Simulation summary

Within DFT (PBE), hexagonal CoTiSn (P6_3/mmc) (ε_biax = +1.5% in the (10-10) plane, all other strains zero) is found to have a ⟨dNN⟩ of 2.654 Å, a smallest first-neighbour distance of cobalt of 2.577 Å and a longest Co bond length in the first coordination shell of 2.959 Å.
Within DFT (PBE), tetragonal BaSrZr2O6 (P4/mmm) is found to have a crystal density of 5.664 g/cm³, a ⟨dNN⟩ of 2.261 Å, a cell length a of 4.194 Å, a c-axis lattice parameter of 8.388 Å and an average distance from the Zr site to its 6 nearest neighbors of 2.097 Å.
GeSi3O8 (P2/m) (-1.6% uniaxial strain along [100]) was studied in DFT (PBEsol), where its electron effective mass m* equals 0.46 m₀.
Within r2SCAN meta-GGA, rhombohedral Ga2PSb (R3m) (at 8 GPa) (remark: without LO-TO splitting) is found to have a highest phonon wavenumber at q = 0 (without LO–TO splitting) of 390 cm-1.
Within r2SCAN meta-GGA, monoclinic Li5VO5 (C2/c) is found to have a maximum site-projected spin moment of 0.000 μB.
tetragonal Cd5Se2Te3 (I-4m2) was studied in DFT-LDA, where its calculated direct band gap equals 0.401 eV.
SnP3 (R-3m) was studied in PET-MAD-S 1.6 (machine-learned potential), where its lowest zone-centre optic mode frequency (negative when imaginary) equals 76.39 cm-1.
Within PET-OMAD-S (machine-learned potential), orthorhombic YInN2 (Pmmn) is found to have a mean atomic volume of 13 Å^3/atom.
tetragonal La2Mn3AuSi4 (P-4m2) was studied in DFT-LDA, where its cell length a equals 4.053 Å, its c-axis lattice parameter equals 10.17 Å, its crystal density equals 7.471 g/cm³, its ⟨dNN⟩ equals 2.538 Å, its smallest first-neighbour distance of silicon equals 2.330 Å and its longest Si bond length in the first coordination shell equals 2.563 Å.
Within DFT (PBE), rhombohedral BAlSb2 (R3m) is found to have a mean atomic volume of 24 Å^3/atom.
Ca2MoFeSi2 (P-4m2) (at 1.5 GPa) was studied in DFT (PBE), where its magnetic moment equals 0.4 μB/atom.
Within r²SCAN+D3(BJ), NbS2Cl2 (C2/m) (-1.6% uniaxial strain along [100]) is found to have a mean atomic volume of 21 Å^3/atom. Experiment gives unstrained NbS2Cl2 (C2/m) a volume of 21.90 Å³/atom (diffraction).